With G0W0@r2SCAN, we obtain for Ba2YGaTe5 (space group Cmc21) (gap: G0W0, wavelength: 589, thickness: 500) a one-shot GW gap Eg to which the spectrum is adjusted of 1.56 eV. In experiments on Ba2YGaTe5 (Cmc21), the band gap is 1.08 eV (powder, diffuse reflectance).

With G0W0@r2SCAN, we obtain for SrHgSb2O7 (space group Imma) (gap: G0W0, wavelength: 589, thickness: 500) a one-shot GW gap Eg to which the spectrum is adjusted of 3.23 eV.

Calculations on Ba2GeTe2Se2 (space group P21/m) (gap: G0W0, wavelength: 480, thickness: 500) with G0W0@r2SCAN yield a one-shot GW gap Eg to which the spectrum is adjusted of 2.06 eV.

With G0W0@r2SCAN, we obtain for MgBO2F (space group Pbca) (gap: G0W0, wavelength: 150, thickness: 500) a one-shot GW gap Eg to which the spectrum is adjusted of 10.78 eV.